Calculated properties

PtSnZrSe₅S (#8) was studied in MS1, where its hole eff. mass (directional harmonic avg.) equals 0.455 m₀.
Within vdW-DF-cx, WYN₃ (#12) (remark: doubtful) is found to have a hole eff. mass (directional harmonic avg.) of 0.897 m₀.
The neutral In vacancy in In₃Rh₂Hf₃ (#157) (48-atom simulation cell) was studied in HISS, where its electronic DOS in a window of about ±0.4 eV centered on the Fermi energy equals 0.351 states/eV per atom.
Within r²SCAN, InCuAgSc (#216) is found to have a formation energy of -0.32 eV/atom.
Within GGA-PBEsol, Se on the S site (site 2 of 6) in AgP₂BiS₆ (#2) (1 of 24 replaced) is found to have a substitutional energy of 0.25 eV.
The (110) surface of Ga2PSb (I-42d) (16.3 Å film) was studied in r2SCAN+D3(BJ), where its valence band maximum below the vacuum level equals 5.08 eV.
Within r²SCAN, a neutral Si vacancy (6-fold site) in Ni2Si3 (P63/mmc) (40-atom cell) is found to have a mean outward relaxation of the nearest neighbours around the defect of 0.053 angstrom and a largest atomic shift in the host crystal of 0.055 angstrom.
The (0 1 0) face of InAuSr (#62) (film 4.7 angstroms in thickness) was studied in HSE06, where its electron work function equals 2.99 eV.
Within N12, Nb on the Hf site (site 1 of 2) in TiWHf₂O₈ (#6) (1 of 4 replaced) is found to have an electronic DOS in a window of about ±0.4 eV centered on the Fermi energy of 0.481 states/eV per atom, a spin polarization around the Fermi energy of 15.60 %, a total magnetization of the cell of 1.431 μ_B and a max. atomic spin moment ms of 0.395 μ_B.
Ge₂Si (#141) was studied in GLLB-SC, where its calculated direct gap Eg,dir equals 0.876 eV.
Ge₁₀Sn₃SiC₂ (#8) was studied in GFN1-xTB (tight binding) (remark: doubtful: it includes the strain energy of another functional's geometry), where its enthalpy of mixing ΔH_mix from the Cmm2 end members Ge₅Si₂C and Ge₅Sn₂C equals -9.576 meV/atom.
The neutral Li vacancy in LiBH₄ (#40) (48-atom simulation cell) was studied in DD-PBE0, where its max. atomic spin moment ms equals 0.076 μ_B.
Ga on the Al site (12-fold site) in Al₅RhCa (#123) (1 of 20 replaced) was studied in SOGGA11 (remark: doubtful), where its electronic DOS in a window of about ±0.4 eV centered on the Fermi energy equals 0.358 states/eV per atom.
The (112̄0) face of Ni₂CoIrSc₄ (#166) (film 8.9 angstroms in thickness) was studied in r2SCAN+rVV10, where its electron work function equals 3.91 eV.
Measurements on bulk PtLi2O3 (C2/m) find a band gap of 2.3 eV (UV-visible reflectance). The (0 1 0) face of PtLi₂O₃ (#12) (film 9.0 angstroms in thickness) was studied in HSE06, where its calculated direct gap Eg,dir equals 0.743 eV.
Ti on the Mn site in Ga₅Mn₂ (#127) (1 of 12 replaced) was studied in MACE-MPA-0 (machine-learned potential), where its substitutional energy equals -0.70 eV.
KNaMnH6 (F-43m) was studied in r²SCAN, where its arithmetic mean of the Voigt and Reuss shear moduli equals 10.34 GPa, its Young's modulus E in the Hill approximation equals 26.34 GPa, its highest Γ-point phonon frequency of the simulation cell equals 1751 cm^-1, its max. atomic spin moment ms equals 3.049 μ_B, its VRH Poisson's ratio equals 0.273 and its polycrystalline P-wave velocity equals 4.336 km s⁻¹.
The (1 0 0) face of AuRh₂La₂ (#127) (film 11.1 angstroms in thickness) was studied in r2SCAN+D3(BJ), where its electronic DOS in a window of about ±0.2 eV centered on the Fermi energy equals 0.461 states/eV per atom.
Hf on the La site in LuLaCs₂S₄ (#164) (1 of 4 replaced) was studied in HSE06, where its substitutional energy equals 2.22 eV.
In₂PdZr (#63) was studied in LDA, where its electronic DOS in a window of about ±0.2 eV centered on the Fermi energy equals 0.605 states/eV per atom.
PbSn₃Cu₂ (#224) was studied in GGA-PBEsol, where its highest Γ-point phonon frequency of the simulation cell equals 153.0 cm^-1.
A neutral As vacancy (site 3 of 3) in Ga6NP2As3 (C2) (36-atom cell, from the pure elements) was studied in LDA (remark: doubtful: it includes the strain energy of another functional's geometry), where its defect formation energy equals 2.91 eV.
Within vdW-DF-cx, neutral Zr on the In site in In₂Zr₈C₃N₃ (#164) (48-atom supercell, elemental reference states) (remark: doubtful: it includes the strain energy of another functional's geometry) is found to have a defect formation energy of 1.47 eV.
Within r²SCAN, the (1 1 0) face of GaPd₂Mg (#225) (film 8.7 angstroms in thickness) is found to have a specific surface energy of 1.12 J/m².
Within HSE06, Co₂La₂Mg (#127) is found to have an electronic DOS in a window of about ±0.4 eV centered on the Fermi energy of 0.589 states/eV per atom.
HfTiSSe3 (Pm) was studied in rVV10, where its atomic volume equals 23.5 Å3/atom.
Mg2ZnNiO4 (Pm) was studied in rigid-ion Morse (force field), where its atomic volume equals 11.9 Å3/atom.
Within GGA-PBEsol, the (101̄0) face of Mo₃W₅ (#155) (film 6.1 angstroms in thickness) is found to have an electron work function of 4.54 eV.
Within r²SCAN, the neutral Si vacancy (9-fold site) in Rh₆YSi₄ (#187) (33-atom simulation cell) is found to have an electronic DOS in a window of about ±0.4 eV centered on the Fermi energy of 0.447 states/eV per atom.
A neutral interstitial Li atom in Hf₄S₃Se₄Te (#6) (24-atom simulation cell) was studied in TM, where its calculated electronic gap between occupied and empty levels equals 0.000 eV.
Y3Pd2Al (P4/mmm) was studied in WC, where its electronic DOS in a window of about ±0.2 eV centered on the Fermi energy equals 0.646 states/eV per atom.
Within r2SCAN+rVV10, Ag on the Po site in PoSe₃ (#229) (1 of 16 replaced) (remark: doubtful: the k-mesh, or the interpolation on it, may be too coarse) is found to have an electronic DOS in a window of about ±0.4 eV centered on the Fermi energy of 0.418 states/eV per atom.